{"compound": "Ni2In3", "space_group": "P-3m1", "system": "+1% biaxial strain in the (0001) plane", "method": "DFT (PBE)", "remark": "without LO-TO splitting", "ω_max(Γ) [1/cm]": 201}
{"compound": "CdRhGe3", "space_group": "I4mm", "method": "PET-OMat-S (machine-learned potential)", "remark": "without LO-TO splitting", "ω_max(Γ) [1/cm]": 220}
{"compound": "Mg2Bi", "space_group": "I4/mmm", "method": "DFT (LDA)", "remark": "without LO-TO splitting", "ω_max(Γ) [1/cm]": 216}
{"compound": "In5GaAs6", "space_group": "P-4m2", "system": "at 0.5 GPa", "method": "DFT (PBEsol)", "remark": "without LO-TO splitting", "ω_max(Γ) [1/cm]": 241}
{"compound": "MgZnHf2O6", "space_group": "R3", "method": "MACE-MPA-0+D3(BJ) (machine-learned potential)", "remark": "without LO-TO splitting", "ω_max(Γ) [1/cm]": 640}
{"compound": "Pb3ZrSn2O9", "space_group": "Pmm2", "method": "SevenNet-l3i5 (machine-learned potential)", "remark": "without LO-TO splitting", "ω_max(Γ) [1/cm]": 669}
{"compound": "In2GaP3", "space_group": "Imm2", "system": "on the lattice of In2GaAs3", "method": "SevenNet-0 (machine-learned potential)", "remark": "without LO-TO splitting", "ω_max(Γ) [1/cm]": 296}
{"compound": "ordered Sn0.25Ge0.125Si0.625", "space_group": "Cm", "method": "DFT (PBE)", "remark": "without LO-TO splitting", "ω_max(Γ) [1/cm]": 428}
{"compound": "SnMoO4", "space_group": "Cmmm", "method": "MACE-MPA-0 (machine-learned potential)", "remark": "without LO-TO splitting", "ω_max(Γ) [1/cm]": 704, "expt.": "SnMoO4 (P213): highest zone-centre phonon = 911 cm⁻¹ (nanostructure, Raman)"}
{"compound": "MgSnZn2O4", "space_group": "C2/m", "method": "SevenNet-l3i5 (machine-learned potential)", "remark": "without LO-TO splitting", "ω_max(Γ) [1/cm]": 453}
{"compound": "NbAl2", "space_group": "I4/mmm", "system": "at 9 GPa", "method": "DFT (PBEsol)", "remark": "without LO-TO splitting", "ω_max(Γ) [1/cm]": 364}
{"compound": "TiMoB3", "space_group": "Cmcm", "method": "SevenNet-0 (machine-learned potential)", "remark": "without LO-TO splitting", "ω_max(Γ) [1/cm]": 784}
{"compound": "B2 IrAl", "system": "-1% uniaxial strain along [111]", "method": "DFT (LDA)", "remark": "without LO-TO splitting", "ω_max(Γ) [1/cm]": 314}
{"compound": "GaSc2B3Sb6", "space_group": "P3m1", "method": "PET-MAD-S 1.6 (machine-learned potential)", "remark": "without LO-TO splitting", "ω_max(Γ) [1/cm]": 566}
{"compound": "SnSi5", "space_group": "Imm2", "method": "DFT (PBE)", "remark": "without LO-TO splitting", "ω_max(Γ) [1/cm]": 494}
{"compound": "MoSSe", "space_group": "P-6m2", "method": "PBE+D3(BJ)", "remark": "without LO-TO splitting", "ω_max(Γ) [1/cm]": 455, "expt.": "MoSSe (P3m1): highest zone-centre phonon = 442 cm⁻¹ (film, 1 layer, 10 K, Raman)"}
{"compound": "cubic perovskite PbSnO3", "space_group": "Pm-3m", "method": "DFT (PBEsol)", "remark": "doubtful; without LO-TO splitting", "ω_max(Γ) [1/cm]": 677}
{"compound": "ordered Si0.5Ge0.5", "space_group": "P3m1", "system": "+0.75% biaxial strain in the (0001) plane", "method": "DFT (PBEsol)", "remark": "without LO-TO splitting", "ω_max(Γ) [1/cm]": 467, "expt.": "Si0.5Ge0.5 (diamond-type random alloy, Fd-3m): highest zone-centre phonon = 490 cm⁻¹ (film, 300 K, Raman scattering)"}
{"compound": "Pb2SnS2Te", "space_group": "Immm", "method": "DFT (LDA)", "remark": "without LO-TO splitting", "ω_max(Γ) [1/cm]": 196}
{"compound": "cubic VC", "method": "DFT (LDA)", "remark": "without LO-TO splitting", "ω_max(Γ) [1/cm]": 577}
{"compound": "ZnSnCSe", "space_group": "I212121", "method": "PBE+D3", "remark": "without LO-TO splitting", "ω_max(Γ) [1/cm]": 568}
{"compound": "SnHfSiO6", "space_group": "P2", "method": "MACE-MPA-0 (machine-learned potential)", "remark": "without LO-TO splitting", "ω_max(Γ) [1/cm]": 957}
{"compound": "MoAl2", "space_group": "P4/mmm", "method": "DFT (PBEsol)", "remark": "without LO-TO splitting", "ω_max(Γ) [1/cm]": 383}
{"compound": "GaAlNP", "space_group": "P3m1", "system": "-2% biaxial strain in the (0001) plane", "method": "DFT (LDA)", "remark": "without LO-TO splitting", "ω_max(Γ) [1/cm]": 695}